Crystal  Symmetry  Case  Functional  Remark  Result  lab value
ordered W$_{0.25}$Mo$_{0.75}$N  P$\bar{6}$m2  -  DFT-r2SCAN  -  density of states within about 0.4 eV of the Fermi level 0.377 states/eV per atom  -
tetragonal perovskite rubidium tantalate  P4mm  -  MACE-MPA-0 (machine-learned potential)  without LO-TO splitting  highest zone-center phonon frequency 552 cm-1  -
HfZrSi2O8  I-4m2  -1.2% uniaxial strain along [100]  DFT-PBEsol  -  computed band gap 4.65 eV  -
V$_{5}$Fe$_{5}$Si$_{6}$  Amm2  -  DFT-PBE  -  formation energy -0.48 eV/atom  -
BeCo  Pm$\bar{3}$m  -  DFT-PBE  without LO-TO splitting  highest zone-center phonon frequency 521 cm-1  -
chalcopyrite CuGaSe2  I-42d  -0.8% biaxial strain in the (001) plane  PET-OMAD-S (machine-learned potential)  without LO-TO splitting  highest zone-center phonon frequency 242 cm-1  unstrained CuGaSe2 (I-42d): highest zone-centre phonon 257 cm⁻¹ (polarised infrared reflectivity)
ordered Ta$_{0.25}$Nb$_{0.75}$S$_{2}$  P2/m  +0.75% biaxial strain in the (001) plane  DFT-PBEsol  -  lattice constant a 6.258 Å; lattice constant b 3.318 Å; lattice constant c 11.01 Å; density 5.204 g/cm³; mean distance to the nearest neighbour 2.423 Å; shortest distance from Nb to its first shell of neighbours 2.423 Å  -
WMoIrO$_{9}$  P4mm  at 12 GPa  rSCAN  -  volume 12.8 Å³/atom  -
ordered CdS$_{0.375}$Te$_{0.625}$  P3m1  +2% uniaxial strain along [0001]  Stillinger-Weber (force field)  -  volume 30.6 Å³/atom  -
Ba$_{2}$SnTiO$_{6}$  Fm$\bar{3}$m  -  DFT-PBEsol  doubtful: it includes the strain energy of another functional's geometry  energy relative to the Amm2 structure -8.76 meV/atom  -
fluorite-type PtSn$_{2}$  -  -0.8% biaxial strain in the (001) plane  PBE+SOC  -  density of states within about 0.2 eV of the Fermi level 0.341 states/eV per atom; mean Fermi velocity 8.396 10⁵ m/s  -
zinc-blende BeSe  F-43m  +3% shear strain between [110] and [001]  DFT-PBE  -  energy relative to the unstrained cell 3.232 meV/atom; shear stress 1.991 GPa  -
Co$_{2}$NiCu  R3m  +0.8% biaxial strain in the (10-10) plane  DFT-PBEsol  -  strain normal to the (10-10) plane -0.591 %  -
stannite-type copper cadmium tin selenide  -  +2% uniaxial strain along [110]  DFT-PBEsol  -  energy relative to the unstrained cell 1.773 meV/atom; uniaxial stress, positive in tension 1.240 GPa  -
rhombohedral potassium metaniobate  -  +1.6% biaxial strain in the (0001) plane, other dimensions held  DFT-PBE  -  lowest optical phonon at the zone centre (negative if imaginary) 158.4 cm⁻¹  -
TiTa$_{2}$W$_{3}$  P2/m  -  DFT-PBE  -  density of states within about 0.2 eV of the Fermi level 0.997 states/eV per atom  -
LiNi$_{6}$Si$_{4}$  R$\bar{3}$m  -  DFT-PBE  -  formation energy -0.49 eV/atom  -
TaNbCN  P3m1  +1% biaxial strain in the (0001) plane, other dimensions held  DFT-PBEsol  -  density of states within about 0.2 eV of the Fermi level 0.427 states/eV per atom; mean Fermi velocity 4.498 10⁵ m/s  -
PbBiFeTiO6  Imm2  +3% biaxial strain in the (001) plane, other dimensions held  PET-OMat-S (machine-learned potential)  -  energy relative to the unstrained cell 17.46 meV/atom; mean in-plane stress, positive in tension 6.194 GPa  -
MoSeTe  R3m  +1.2% biaxial strain in the (0001) plane  DFT (LDA)  -  volume 22.3 Å³/atom  -
In$_{5}$N$_{2}$Sb$_{3}$  I$\bar{4}$m2  -  DFT-PBE  -  density of states within about 0.2 eV of the Fermi level 0.378 states/eV per atom  -
β-disodium disulfide  -  +1% biaxial strain in the (0001) plane  DFT-PBEsol  doubtful  mean electronic relative permittivity 4.294; long-wavelength refractive index (mean over directions) 2.072  -
In$_{3}$AlP$_{3}$As  Aem2  -0.5% uniaxial strain along [010]  DFT-PBEsol  -  volume 24.5 Å³/atom  -
VZn$_{2}$Ge  P4/mmm  on the lattice of HfZn2Ge  DFT-PBE  -  density of states within about 0.2 eV of the Fermi level 0.938 states/eV per atom; mean Fermi velocity 3.148 10⁵ m/s; spin polarisation near the Fermi level 57.90 %; largest spin moment on one atom 1.714 μB  -